## hexagonal Ba2H3NO6 in P-62m, no. 189, -1% uniaxial strain along [0001]
PBEsol results
hole effective mass (harmonic mean over directions): 1.249 m₀
energy difference ΔE with respect to the unstrained lattice: 0.407 meV atom⁻¹
uniaxial stress (tension positive): -0.786 GPa

## Li3Cd in Fm-3m, -1.5% uniaxial strain along [111]
PBEsol results
volume: 17.5 Å3/atom

## monoclinic Pb2ZrSnS6 in Cm, no. 8
mBJ results
remark: doubtful
hole effective mass (harmonic mean over directions): 1.490 m₀

## HfWCN in P3m1, +1% uniaxial strain along [0001]
PBEsol results
average strain perpendicular to the loading direction: -0.160 %

## LiMnPO4 in Pnma
PBE results
largest single-site spin moment (m_max): 4.527 μB
lab value: ordered moment 4.29 μB (olivine, for Mn)

## orthorhombic ordered W0.25Mo0.75Te2 in Pmm2, no. 25, +0.8% biaxial strain in the (010) plane
r²SCAN+rVV10 results
remark: doubtful
electron effective mass: 0.51 m₀

## monoclinic Nb3VO8 in C2/m, no. 12
PBEsol results
density ρ: 5.621 g/cm³
average nearest-neighbor distance: 2.000 Å
a-axis length: 9.588 Å
b lattice parameter: 5.885 Å
cell parameter along the c axis: 4.793 Å
conventional-cell β: 90.62 degrees

## cubic Mn6FePd in Pm-3, no. 200
PBE results
remark: not the ground state
net magnetic moment μ: 0.61 μ_B/atom

## trigonal TaReS3Te in P3m1, no. 156
PET-OMat-S (machine-learned potential) results
remark: doubtful: it includes the strain energy of another functional's geometry
heat of formation: -0.56 eV atom⁻¹

## tetragonal TiVO4 in I-4m2, no. 119
PBE results
net magnetic moment μ: 0.16 μ_B/atom

## hexagonal Ta5MoN6 in P-6m2, no. 187, +1.2% biaxial strain in the (0001) plane
vdW-DF-C09 results
calculated bandgap: 0.00 eV

## cubic NiGeAs in F-43m, no. 216
PBEsol results
volume: 15.8 Å3/atom